Calculated properties

Crystal, Space group, System, Method, Remark, Result, experiment
corundum-type Ti2O3, R-3c, -, DFT-r2SCAN, doubtful, average DOS within approximately ±0.2 eV of the Fermi level 0.269 states/eV per atom, -
(0 1 0) TaWMo surface, "Fmm2, No. 42", 9.2 Å film, DFT-PBE, -, surface formation energy 2.83 J m⁻², -
diamond-cubic Ge, Fd-3m, "(001) surface, 9.9 Å film, hydrogen-capped", MS2, doubtful: it includes the strain energy of another functional's geometry, surface formation energy with respect to the bulk and H2 molecules 0.578 J m⁻², -
GeBiSbTe4, "P2/m, No. 10", "atomically thin sheet, 1 layer", rev-vdW-DF2, -, mean nearest-neighbour (NN) spacing 3.001 Å; height difference Δz between the highest and lowest atoms 11.03 Å; lattice parameter a 4.299 Å; unit-cell parameter b 7.460 Å, -
MgZnCd4O6, "Cm, No. 8", -, SevenNet-0 (machine-learned potential), -, bulk modulus K 102 GPa, -
GeO2, "P6_422, No. 181", -, MACE-MPA-0 (machine-learned potential), -, average volume per atom 16.8 Å^3/atom, GeO2 (P42/mnm): volume = 9.23 Å³/atom (diffraction)
In2Si2O7, C2/m, -, DFT-PBE, doubtful: it includes the strain energy of another functional's geometry, enthalpy of formation -2.18 eV/atom, -
GaAlAsBi, "R3m, No. 160", -, PET-OMat-S (machine-learned potential), without LO-TO splitting, highest optical phonon frequency at Γ 334 cm-1, -
WMo2Si6, "C222, No. 21", "neutral W vacancy, 36-atom cell, from the pure elements", DFT-PBEsol, -, E_f 2.68 eV, -
HfTiO4, "P-42_1m, No. 113", -, r2SCANh, -, calculated max. energy gap near EF 3.526 eV; calculated energy gap between occupied and unoccupied states 3.526 eV, "HfTiO4 (orthorhombic, Pbcn): optical gap = 3.42 eV (film, as deposited, indirect allowed transition, XPS Hf:Ti 0.48:0.52, optical absorption)"
YSc3AlN5, "R3m, No. 160", "neutral N vacancy (site 3 of 5), 30-atom cell", DFT-PBE, -, "avg. 1NN radial relaxation around the defect (+ outward, − inward) 0.113 Å; maximum atomic displacement in the host lattice 0.136 Å", -
TiIrSi, "Pnma, No. 62", -, DFT-PBEsol, -, lattice parameter a 6.209 Å; unit-cell parameter b 3.845 Å; c 7.185 Å, -
gamma′-TaCo3, -, -, DFT-PBEsol, -, average volume per atom 11.5 Å^3/atom, volume = 12.36 Å³/atom (diffraction)
SnGe2Si7, "P1, No. 1", -, GFN1-xTB (tight binding), -, average volume per atom 23.3 Å^3/atom, -
(0001) alpha-Rh2O3 surface, -, 9.3 Å film, DFT-PBE, -, IP 4.98 eV, -
BiSbI6, "R3, No. 146", "atomically thin sheet, 1 layer", PET-OMat-S+D3(BJ) (machine-learned potential), -, enthalpy of formation -0.65 eV/atom, -